## rock-salt InAs in Fm-3m, Se substituting for As, 1 in 16
r²SCAN results
remark: doubtful
D(E) averaged from about 0.4 eV below to about 0.4 eV above EF: 0.498 states/eV per atom

## La4Au2Ag3(11-20) surface in P-3m1, 10.2 Å thick layer
GGA-PBEsol results
surface energy σ: 0.92 J/m²

## Ti6NbMoCo4 in I4/mmm
MACE-MPA-0 (machine-learned potential) results
K0: 158 GPa

## TiMnIrGe(110) surface in F-43m, 8.4 Å thick layer
HSE results
largest atomic spin magnetic moment: 4.144 μB

## InGa2BAs4(11-20) surface in R3m, 7.8 Å thick layer
HSE results
calculated Eg (direct): 1.614 eV

## Ca4MgTe5 in R-3m
HSE results
ΔHf: -1.65 eV/atom

## K2MgCl2I2 in I4/mmm, neutral H interstitial (H_i), 35-atom supercell
DFT-LDA results
remark: doubtful: differences from other cells or methods may come from unequal k-meshes, smearings or other settings
largest atomic spin magnetic moment: 0.293 μB

## BaLaAuTe3 in P2_1/m, neutral Li interstitial (Li_i), 24-site supercell, all Δμ = 0 relative to the elemental phases
WC results
remark: doubtful: it includes the strain energy of another functional's geometry
defect formation enthalpy ΔHf: -0.78 eV

## RuPtNiAl3 in P4mm, Zn dopant on a Pt site (ZnPt), 1-in-4 replacement
GGA-PBEsol results
D(E) averaged from about 0.4 eV below to about 0.4 eV above EF: 0.348 states/eV per atom

## MoFe4(110) surface in I4/m, 4.5 Å thick layer
PBEsol+SOC results
remark: doubtful
total magnetic moment per atom: 1.89 μB per atom

## MnBSi in P21/m
MACE-MPA-0 (machine-learned potential) results
volume: 10.1 Å³/atom

## La3BiSe2(10-10) surface in P-3m1, 7.6 Å thick layer
GGA-PBEsol results
remark: doubtful
D(E) averaged from about 0.2 eV below to about 0.2 eV above EF: 0.685 states/eV per atom

## La2PtZn3Ga4 in P-4m2, neutral Zn self-interstitial (Zn_i), 30-site supercell, all Δμ = 0 relative to the elemental phases
PET-MAD-S 1.6 (machine-learned potential) results
defect formation enthalpy ΔHf: 1.48 eV

## Sc2Pt5Ge in Pbam
r²SCAN results
lattice parameter a: 5.654 Å
lattice constant b: 11.27 Å
c-axis lattice parameter: 4.011 Å

## MgCdSSe(010) surface in Pm, 10.4 Å thick layer
mBEEF results
conduction band minimum below the vacuum level: 3.74 eV

## La4AuAg2Ga in R-3m
HSE results
calculated band-gap energy: 0.00 eV

## hcp Ag in P6_3/mmc, substitutional Nb atom (NbAg), 1-in-36 replacement
GGA-PBEsol results
remark: doubtful
D(E) averaged from about 0.4 eV below to about 0.4 eV above EF: 0.387 states/eV per atom

## beta-Y2Si2O7 in C2/m, W substituting for Y, 1 in 6
r²SCAN results
total spin moment ms of the cell: 3 μB
largest atomic spin magnetic moment: 1.743 μB

## RbCaCl3 in P4/mbm, (100) surface, 3.7 Å film
r²SCAN results
ionization energy: 6.88 eV

## Ba4SbTe2Br in I4/mmm
DFT-LDA results
remark: doubtful
electron effective mass m*: 0.36 m0

## KInO2(11-20) surface in P6_3/mmc, 5.0 Å thick layer
MACE-MPA-0+D3(BJ) (machine-learned potential) results
surface energy σ: 1.08 J/m²

## Cd5ZnS5Se in Cm, As dopant on a S site (AsS) (site 1 of 5), 10% As doping
r²SCAN results
lattice parameter a: 15.36 Å
lattice constant b: 4.070 Å
c-axis lattice parameter: 9.983 Å
average nearest-neighbor distance at the 4-coordinate dopant site: 2.549 Å
lattice volume change on a per-atom basis: 0.917 %

## Mg4Au3Cu in R-3m, Ga dopant on an Au site (GaAu) (14-fold site), 1-in-12 replacement
r²SCAN results
substitution energy: 0.96 eV

## β-WB in Cmcm, (100) surface, 4.7 Å film
DFT-LDA results
calculated band-gap energy: 0.00 eV
observed: bulk WB (Cmcm): band gap = 0 eV (a metal, no gap)